## hexagonal gallium monophosphide (10-10), film 6.6 angstroms in thickness
DFT-PBEsol results
valence band maximum below the vacuum level: 5.3 eV
experimental value: GaP (F-43m): ionisation energy 5.86 eV

## Li4CdP2 (11-20) (No. 166), film 10.9 angstroms in thickness
PBE+D3(BJ) results
valence band maximum below the vacuum level: 4.2 eV

## Y2Si3N4O3 (100) (No. 113), film 3.8 angstroms in thickness
DFT-PBE results
valence band maximum below the vacuum level: 5.0 eV

## titanium orthosilicate (100) (No. 65), film 15.6 angstroms in thickness
DFT-PBE results
valence band maximum below the vacuum level: 7.5 eV

## Pb3S2Se (P-3m1), (11-20) surface, 4.2 Å film
rev-vdW-DF2 results
valence band maximum below the vacuum level: 4.8 eV

## ordered CdS0.5Se0.5 (11-20) (No. 156), film 10.5 angstroms in thickness
DFT-PBEsol results
valence band maximum below the vacuum level: 5.9 eV

## Ga3Te2Se (Cm), sheet, 2 layers
PBE0@PBE results
remark: doubtful
valence band maximum below the vacuum level: 5.6 eV

## ordered Ga0.5Al0.5P0.5Sb0.5 (11-20) (No. 156), film 8.2 angstroms in thickness
PBE+D3(BJ) results
valence band maximum below the vacuum level: 5.1 eV

## elemental silicon (001), hydrogen-terminated film, 4.1 Å thick
AM05 results
valence band maximum below the vacuum level: 5.6 eV

## ordered Sn0.5Ge0.5 (110) (No. 216), hydrogen-terminated film, 6.5 Å thick
DFT (r2SCAN) results
valence band maximum below the vacuum level: 4.8 eV

## ordered Ge0.5Si0.5O2 (001) (No. 14), film 9.4 angstroms in thickness
DFT (r2SCAN) results
valence band maximum below the vacuum level: 7.5 eV

## ordered GeSe0.5Te0.5 (No. 11), two-dimensional (2D) nanosheet, 1L
HSE06@PBE results
valence band maximum below the vacuum level: 4.4 eV

## ordered Mg0.5Zn0.5O (11-20) (No. 156), film 8.2 angstroms in thickness
DFT (LDA) results
valence band maximum below the vacuum level: 6.1 eV

## aluminum trichloride (No. 12), two-dimensional (2D) nanosheet, 2 ML
PBE+D3(BJ) results
valence band maximum below the vacuum level: 7.8 eV

## corundum-type In2O3 (R-3c), (0001) surface, 4.9 Å film
DFT-PBEsol results
valence band maximum below the vacuum level: 5.7 eV
experimental value: In2O3 (Ia-3): ionisation energy 8.15 eV

## ordered In0.25Al0.75N (11-20) (No. 156), film 6.4 angstroms in thickness
DFT-PBEsol results
valence band maximum below the vacuum level: 5.5 eV

## beta-tritin tetranitride (0001), film 3.4 angstroms in thickness
DFT-PBEsol results
valence band maximum below the vacuum level: 6.1 eV
experimental value: Sn3N4 (Fd-3m): ionisation energy 5.9 eV (film)

## ordered Ge0.25Si0.75 (100) (No. 12), hydrogen-terminated film, 19.0 Å thick
DFT-PBEsol results
valence band maximum below the vacuum level: 4.6 eV

## Pb3GeSSe2Te, sheet
DFT-PBEsol results
remark: doubtful
valence band maximum below the vacuum level: 4.5 eV

## TiPdSi2 (Pmc21), (010) surface, 4.8 Å film
DFT-PBEsol results
valence band maximum below the vacuum level: 4.8 eV

## wurtzite cadmium(II) telluride (11-20), film 6.9 angstroms in thickness
SCAN results
valence band maximum below the vacuum level: 5.6 eV
experimental value: CdTe (F-43m): ionisation energy 5.8 eV

## WSeTe, neutral Te vacancy in a sheet, 36-atom cell
DFT-PBEsol results
remark: doubtful
valence band maximum below the vacuum level: 5.3 eV

## titanium(IV) carbide (0001) (No. 194), film 8.6 angstroms in thickness
DFT-PBE results
valence band maximum below the vacuum level: 4.5 eV

## LuInAsCl, two-dimensional (2D) nanosheet
DFT-PBE results
remark: doubtful
valence band maximum below the vacuum level: 4.8 eV